[r2SCANh] In4Se3 (Pnnm): calculated direct gap Eg^dir = 0.99 eV [experimental value: band gap 0.65 eV]
[BLYP] chalcopyrite-type ZnSnSb2: formation energy per atom = -0.12 eV atom⁻¹
[AM05] Cs3Cu2I5 (Pnma): cell volume per atom = 44.5 Å³/atom [experimental value: volume 42.57 Å³/atom (diffraction)]
[HSE06] santarosaite (CuB2O4), structure relaxed with r2SCAN+D3 (remark: on the structure from r²SCAN+D3): optical dielectric constant = 3.15